Calculated properties

[DFT (PBEsol)] tetragonal Cu2RuTa (I4/mmm, #139): density of states within about 0.2 eV of the Fermi level = 0.394 states/eV per atom, mean Fermi velocity = 4.434 10⁵ m/s, shear modulus (Hill average) = 76.97 GPa, Young's modulus (Hill average) = 207.5 GPa, elastic constant C11 = 309.3 GPa, elastic constant C12 = 242.2 GPa
[SevenNet-0 (machine-learned potential)] triclinic Rh2Ta (P-1, #2): volume = 15.4 Å³/atom
[DSH] MgTe (F-43m), -0.8% biaxial strain in the (001) plane: theoretical smallest direct gap = 3.741 eV [experiment: unstrained MgTe (F-43m): band gap = 3.5 eV (quoted in the Experimental column of Table 1)]
[DFT (PBEsol)] orthorhombic In3ZnAg4La2 (Amm2, #38), +6.75% shear strain between [100] and [010]: density of states within about 0.2 eV of the Fermi level = 0.655 states/eV per atom, energy relative to the unstrained cell = 9.238 meV/atom, shear stress = 1.859 GPa
[DD-PBE0] Li2InGaTe4 (I-4): theoretical smallest direct gap = 2.453 eV
[HSE06 hybrid DFT] trigonal In4N2PBi (P3m1, #156): volume = 22.2 Å³/atom
[r2SCAN meta-GGA] orthorhombic Al2Ga2N3As (Pmm2, #25): density of states within about 0.2 eV of the Fermi level = 0.080 states/eV per atom
[r2SCAN meta-GGA] rhombohedral Cu3ZnMg2 (R-3m, #166): density = 5.846 g/cm³, mean distance to the nearest neighbour = 2.610 Å, lattice constant a = 4.996 Å, lattice constant c = 12.01 Å, mean distance from the Zn site to its 12 nearest neighbours = 2.698 Å
[r2SCAN meta-GGA] monoclinic Au2AgTeSe3Br (Cm, #8): hole mass (harmonic mean over directions) = 0.739 m_e, energy of mixing from Ag3TeSe3Br and Au3TeSe3Br in the R3m structure = -5.077 meV/atom
[HSE06 hybrid DFT] BaCa (R-3m): theoretical band gap = 0.00 eV
[MACE-MPA-0 (machine-learned potential)] tetragonal HfZr3CN3 (P4mm, #99): elastic constant C44 = 132.1 GPa, Poisson's ratio (Hill average) = 0.251, longitudinal speed of sound in a polycrystal = 7.366 km/s, transverse speed of sound in a polycrystal = 4.245 km/s, elastic Debye temperature = 608.7 K
[DFT-LDA] triclinic Zn2AlSbSO5 (P1, #1) (remark: doubtful: it includes the strain energy of another functional's geometry): formation energy = -1.82 eV/atom
[HSE06 hybrid DFT] cubic GaNiPdTi (F-43m, #216) (remark: doubtful: it includes the strain energy of another functional's geometry): formation energy = -0.65 eV/atom
[PET-OMAD-S (machine-learned potential)] trigonal Zn3MgS2Se2 (P3m1, #156): volume = 21.6 Å³/atom
[MACE-MPA-0 (machine-learned potential)] Sr5Bi2O2 (P4/mmm): volume = 29.4 Å³/atom
[r2SCAN meta-GGA] tetragonal In5NP4 (I-4, #82): electron effective mass = 0.05 m_e